Simulation summary

r2SCAN+D3(BJ) predicts that ordered AlSb0.25As0.75 (space group P-43m) has a V/N of 24.1 Å³ per atom.
r2SCAN+SOC gives Pd (space group Fm-3m) a V/N of 14.9 Å³ per atom. In experiments on it, the volume is 14.75 Å³/atom (diffraction).
GGA-PBEsol predicts that the Cu-In-Al compound CuInAl (space group Fmmm) has a V/N of 16.9 Å³ per atom.
r²SCAN gives the Th-Cd-Cu compound Th4CdCu (space group I422) a V/N of 27.6 Å³ per atom.
RPBE gives titanium tantalum oxide (TiTaO4) (space group Cmmm) a V/N of 11.7 Å³ per atom.
PET-MAD-S 1.6 (machine-learned potential) predicts that Au (space group Im-3m) has a V/N of 17.8 Å³ per atom. As measured, Au (Fm-3m) has a volume of 16.96 Å³/atom (diffraction).
PW91 predicts that B2 YZn (space group Pm-3m) has a V/N of 22.5 Å³ per atom. Experimentally, YZn (Pm-3m) has a volume of 22.90 Å³/atom (diffraction).
r2SCAN+D3(BJ) gives β-ZrNCl a V/N of 17.2 Å³ per atom. In experiments on it, the volume is 17.29 Å³/atom (diffraction).
LDA gives HfO2 (space group P42/nmc) a V/N of 10.5 Å³ per atom. When HfO2 (P21/c) is measured, the volume is 11.53 Å³/atom (diffraction).
GGA-PBE gives In8N2SbPAs4 (space group P1) a V/N of 26.6 Å³ per atom.
EAM (force field) predicts that the Pt-Pb compound PtPb4 (space group P4/nbm) (remark: doubtful: it relaxed to a cell whose proportions differ from the given one's by over 8%) has a V/N of 29.1 Å³ per atom. In experiments on it, the volume is 26.55 Å³/atom (diffraction).
PET-OMat-S+D3(BJ) (machine-learned potential) gives ordered InP0.8Sb0.2 (space group R3m) a V/N of 27.3 Å³ per atom.
r²SCAN gives the Sr-Pb compound SrPb3 (space group Pm-3m) a V/N of 31.4 Å³ per atom. Experiment gives SrPb3 (P4/mmm) a volume of 30.84 Å³/atom (diffraction).
GGA-PBE predicts that ZrGeSi4N8 (space group Pm) has a V/N of 12.0 Å³ per atom.
r²SCAN gives the Pt-Ga compound PtGa4 (space group Ccce) (remark: doubtful) a V/N of 18.3 Å³ per atom.
Stillinger-Weber (force field) predicts that ordered CdS0.75Se0.25 (space group P3m1) has a V/N of 25.5 Å³ per atom.
GGA-PBE predicts that TiSn3O8 (space group R-3) has a V/N of 11.3 Å³ per atom.
GFN1-xTB (tight binding) gives CSi3 (space group R-3) a V/N of 14.6 Å³ per atom.
GGA-PBE predicts that ordered CoAl0.25Ga0.75 (space group Im-3m) has a V/N of 11.9 Å³ per atom.
PET-OMat-S (machine-learned potential) predicts that La2Zn6Ge3 (space group P-62m) has a V/N of 19.7 Å³ per atom. In experiments on it, the volume is 19.41 Å³/atom (diffraction).
LDA predicts that SiGe (space group R-3m) has a V/N of 20.6 Å³ per atom.
LDA gives aluminum nitride (AlN) (space group P-6m2) (remark: doubtful: it relaxed to a cell whose proportions differ from the given one's by over 8%) a V/N of 11.1 Å³ per atom. In the lab, AlN (P63mc) shows a volume of 10.43 Å³/atom (diffraction).
MACE-MPA-0+D3(BJ) (machine-learned potential) gives Sb2Se2Te (space group R3m) a V/N of 27.9 Å³ per atom. Experimentally, it has a volume of 28.79 Å³/atom (diffraction).
PET-OMat-S (machine-learned potential) predicts that the Mo-Fe-Pt-Ni compound MoFePtNi (space group P4mm) has a V/N of 13.5 Å³ per atom.
PET-OMat-S (machine-learned potential) predicts that molybdenum ruthenium germanide (MoRuGe2) (space group P21) has a V/N of 15.1 Å³ per atom.
PBE+D3(BJ) predicts that AgAu3In4N4I4 (space group C2) has a V/N of 24.5 Å³ per atom.
GGA-PBEsol predicts that Ge has a V/N of 23.0 Å³ per atom. Experimentally, it has a volume of 22.64 Å³/atom (298 K, diffraction).
PET-MAD-S 1.6+D3(BJ) (machine-learned potential) gives ordered GaP0.5As0.5 (space group Pmc21) a V/N of 21.2 Å³ per atom.
PET-OMAD-S+D3(BJ) (machine-learned potential) gives zinc blende ZnS (space group F-43m) a V/N of 18.7 Å³ per atom. Measurements on it find a volume of 20.51 Å³/atom (diffraction).
GGA-PBEsol gives M'-type DyTaO4 (remark: not the ground state) a V/N of 12.2 Å³ per atom. Measurements on it find a volume of 12.36 Å³/atom (diffraction).
MEAM (force field) predicts that L12 PtCu3 has a V/N of 12.7 Å³ per atom.
GGA-PBEsol gives ordered TiGa0.5Al0.5 (space group Pmmm) a V/N of 15.5 Å³ per atom.